First-principles data

PBE+D3(BJ) gives monoclinic ordered W₀.₂₅Mo₀.₇₅S₁.₂₅Se₀.₇₅ (Cm, #8) (+2.4% biaxial strain in the (100) plane, other dimensions held) a hole mass (harmonic mean over directions) of 0.703 m_e, an energy relative to the unstrained cell of 16.51 meV/atom and a mean in-plane stress, positive in tension of 5.768 GPa. HSE06@PBE predicts that trigonal NaBiTeSe (P3m1, #156) (P3m1 order with 17% unlike pairs) has a computed band gap of 1.02 eV. GGA-PBEsol gives FeCoPd (P3m1) (+1% uniaxial strain along [0001]) a computed band gap of 0.00 eV. GGA-PBEsol predicts that Nd2O3 (P-3m1) (+1.5% biaxial strain in the (0001) plane, other dimensions held) has a computed band gap of 0.00 eV. Experiment gives unstrained Nd2O3 (P-3m1) a band gap of 4.8 eV. GGA-PBE predicts that AlGa3N4 (P3m1) has a volume of 11.6 Å³ per atom. GGA-PBE gives HfZr2CN2 (I4mm) a lattice constant a of 3.256 Å, a lattice constant c of 13.92 Å, a density of 9.027 g/cm³ and a mean distance to the nearest neighbour of 2.286 Å. r²SCAN+rVV10 gives Hf2SSe3 (P3m1) (+2% biaxial strain in the (0001) plane) (remark: without LO-TO splitting) a highest zone-center phonon frequency of 294 cm⁻¹. MACE-MPA-0 (machine-learned potential) gives trigonal PtNiCu (P3m1, #156) a shear modulus (Hill average) of 72.43 GPa, a Young's modulus (Hill average) of 192.4 GPa, an elastic constant C11 of 325.8 GPa, an elastic constant C12 of 148.7 GPa, an elastic constant C13 of 114.9 GPa and an elastic constant C33 of 284.5 GPa. GGA-PBE gives zinc-blende gallium arsenide (F4̄3m, #216) (-1.5% biaxial strain in the (110) plane) a lowest optical phonon at the zone centre (negative if imaginary) of 255.6 cm⁻¹. MACE-MPA-0 (machine-learned potential) predicts that trigonal MoNiP₂ (P3̄m1, #164) (-0.8% biaxial strain in the (0001) plane) has an energy relative to the unstrained cell of 1.269 meV/atom and a mean in-plane stress, positive in tension of -1.937 GPa. GGA-PBE gives Hf9W4Co (P63/mmc) a formation energy of -0.14 eV per atom. MACE-MPA-0 (machine-learned potential) predicts that tetragonal PbSrHfSnO₆ (P4/mmm, #123) has a volume of 14.1 Å³ per atom. GGA-PBE gives GeSiCSn (R3m) (+2.4% biaxial strain in the (10-10) plane) a density of states within about 0.2 eV of the Fermi level of 0.265 states/eV per atom, an energy relative to the unstrained cell of 10.58 meV/atom and a mean in-plane stress, positive in tension of 3.527 GPa. GGA-PBEsol predicts that tetragonal ordered Ba₀.₅Ca₀.₅TiO₃ (P4/mmm, #123) (+3% biaxial strain in the (001) plane) has a mean in-plane stress, positive in tension of 9.842 GPa. r²SCAN+rVV10 gives trigonal ordered WS₀.₅Se₀.₇₅Te₀.₇₅ (P3m1, #156) (remark: without LO-TO splitting) a highest zone-center phonon frequency of 403 cm⁻¹. r²SCAN predicts that CsCl-type SiRu has a density of states within about 0.2 eV of the Fermi level of 0.130 states/eV per atom. PET-OMat-S (machine-learned potential) gives trigonal ordered Mg₀.₅Cd₀.₂₅Zn₀.₂₅O (P3m1, #156) (+1.2% biaxial strain in the (11-20) plane) an energy relative to the unstrained cell of 1.889 meV/atom and a mean in-plane stress, positive in tension of 1.925 GPa. WC predicts that HfSiC2 (P3m1) (on the lattice of TiSiC2) has a hole mass (harmonic mean over directions) of 1.645 m_e. CHGNet 0.3.0 (machine-learned potential) gives Ca2AuAs (Fm-3m) (+3% biaxial strain in the (110) plane) an energy relative to the unstrained cell of 5.454 meV/atom and a mean in-plane stress, positive in tension of 1.131 GPa. rigid-ion Morse (force field) predicts that cubic titanium orthosilicate (F4̄3m, #216) has a volume of 20.0 Å³ per atom. PBEsol+U predicts that orthorhombic TiVO₄ (Cmmm, #65) (+1% biaxial strain in the (010) plane) has a net magnetic moment of 0.17 μB per atom. GGA-PBEsol gives rhombohedral potassium niobate (R3m, #160) a formation energy of -2.72 eV per atom. Experiment gives KNbO3 (orthorhombic perovskite, Amm2) a formation enthalpy of -1336 kJ/mol, or -2.769 eV/atom (powder, 298 K, oxide melt solution calorimetry with thermochemical cycle). PET-MAD-S 1.6 (machine-learned potential) gives 3C-silicon carbide (F4̄3m, #216) (+1% uniaxial strain along [110]) an energy relative to the unstrained cell of 1.416 meV/atom and a uniaxial stress, positive in tension of 4.238 GPa. PW91 predicts that a sheet of HfSnSe4 has a work function of 5.82 eV.